Simulation summary

crystal & symmetry & system & experiment & theory & remark & electron affinity [eV] \\
\hline
rock-salt CaSe & Fm-3m & (110) surface, 12.5 Å film & CaSe (Fm-3m): electron affinity 2.32 eV (temperature dependence of conductivity and thermionic emission) & DFT-r2SCAN & - & 2.30 \\
paratellurite (TeO2) & - & (001) facet, 7.4-Å-thick slab & - & DFT-PBEsol & - & 2.90 \\
3R-AgRhO2(11-20) surface & - & 6.2-Å-thick slab & - & DFT-HSE06 & - & 4.08 \\
LiMgN(101) surface & P4_2/mmc & 11.5-Å-thick slab & - & HSE06@PBE & - & 1.81 \\
RbC2N3(010) surface & Pbcm & 9.8-Å-thick slab & - & DFT-PBEsol & - & 1.79 \\
KO3Cl & - & (010) slab, with a thickness of about 8 Å & - & DFT (LDA) & - & 1.97 \\
ZrSSe & P3m1 & 2D slab, 2-layer & - & SCAN & doubtful & 5.30 \\
CdSb-type ZnAs(001) surface & - & 7.6-Å-thick slab & - & DFT-r2SCAN & - & 3.83 \\
HfO2 & - & (001) slab, ~8 Å thick, outermost Hf replaced by W & - & DFT-PBE & - & 3.55 \\
Ga3P2As & Cm & (010) surface, 5.8 Å film & - & DFT (LDA) & - & 5.20 \\
orthorhombic TlF & Pbcm & 2D slab, 3-layer & - & DFT (LDA) & - & 2.97 \\
Ge2Bi2Se5 & P-3m1 & 2D slab, number of layers: 1 & - & DFT (LDA) & - & 5.10 \\
TiSnSe4 & P2_1/m & 2D slab, 2-layer & - & DFT (LDA) & - & 5.67 \\
InGaAsSb & P3m1 & (11-20) surface, 8.7 Å film & - & LAK & - & 3.73 \\
Cu2InAlO4 & C2/m & (010) surface, 7.6 Å film & - & DFT-PBEsol & - & 4.31 \\
β-Ge3N4(0001) surface & - & 7.7-Å-thick slab & - & HSE06@PBE & - & 4.87 \\
HfSiC2 & R3m & (11-20) surface, 5.0 Å film & - & DFT-PBE & - & 3.61 \\
Ga3As2Sb(010) surface & Imm2 & 18.6-Å-thick slab & - & DFT-PBE & - & 3.97 \\
β-Si3N4 & P63/m & (0001) surface, 4.4 Å film & Si3N4 (amorphous): electron affinity 2.1 eV & DFT-PBE & - & 4.62 \\
GeS & - & arsenic incorporated on the sulfur sublattice (As_{S}) in a sheet, 1 out of 16 & - & DFT-HSE06 & - & 4.85 \\
tetragonal SrMoO4(001) surface & - & 12.2-Å-thick slab & - & RPBE & - & 3.39 \\
LaBiO2I2 & - & sheet & - & HSE06@PBE & doubtful & 4.64 \\
ordered ZnS0.25Se0.5Te0.25(11-20) surface & P3m1 & 10.0-Å-thick slab & - & HSE06@PBE & - & 3.31 \\
RbLaCl4(11-20) surface & R-3m & 10.2-Å-thick slab & - & DFT-PBE & - & 2.93 \\
ordered In0.4Ga0.6P(100) surface & Imm2 & 8.0-Å-thick slab & - & PBE+D3(BJ) & - & 3.91 \\
InSb & - & (110) slab, with a thickness of about 12 Å & - & DFT-r2SCAN & - & 3.98 \\
ordered Ga0.5Al0.5As(010) surface & Cm & 8.0-Å-thick slab & - & DFT (LDA) & - & 4.20 \\
Al2Cl5F & - & 2D slab & - & DFT-r2SCAN & doubtful & 1.85 \\
Bi2Te2S & R3m & 2D slab, 2-layer & - & DFT (LDA) & doubtful & 4.34 \\
ordered Hg0.25Mg0.75S0.5Te0.5(11-20) surface & P3m1 & 6.5-Å-thick slab & - & DFT-PBEsol & - & 3.48 \\
AlSb(110) surface & - & 6.5-Å-thick slab & electron affinity 3.6 eV ((110) face, photoelectric threshold minus the band gap) & DFT-r2SCAN & - & 4.87 \\
Hg2MgS2Se(100) surface & I-4m2 & 4.2-Å-thick slab & - & HSE03 & - & 3.83 \\